Simulation summary

According to PBEsol, a Mn-on-Cd substitution (MnCd) in zinc blende CdSe (F-43m) (6.25% Mn doping) has a net spin magnetic moment per cell of 5.002 μ_B and a largest local spin magnetic moment μ_spin of 4.189 μ_B.

At the PBEsol level, CoCu intermetallic (R-3m) shows a magnetic moment of 0.8 μB/atom.

At the r2SCAN level, sodium copper fluoride (Na2CuF4) (P21/c) shows a unit cell dimension a of 3.270 Å, a b-axis length of 9.198 Å, a length of lattice vector c of 5.592 Å, a D_calc of 3.666 g/cm3, a nearest-neighbor distance averaged over all atoms of 2.012 Å and a ∠(a, c) of the conventional cell of 92.45 °. Experiment gives it a = 3.267 Å (single crystal, single-crystal X-ray diffraction, on the paper's own axes).

According to PBEsol, a W-on-Nb substitution (WNb) (site 1 of 2) in NbSiC2 (P3m1) (substitution level 1/8) has a ΔE_sub of 0.6 eV.

At the PBE+D3(BJ) level, SbI3Cl7F (P1) shows a formation enthalpy of -0.8 eV per atom.

At the PBE level, P substituting for O (next to 1 Si) in Mg4SnSiO8 (F-43m) (12.5% P) shows a theoretical occupied-unoccupied gap of 0.000 eV.

According to PBEsol, the (100) surface of gallium aluminum arsenide (GaAl4As5) (I-4) (18.0 Å thick film) has an electron affinity of 4.4 eV.

At the SevenNet-l3i5 (machine-learned potential) level, Ti2GeO6 (C2) shows a transverse wave speed c_T in a polycrystalline solid of 2.479 km s⁻¹ and a Θ_D (elastic) of 305.6 K.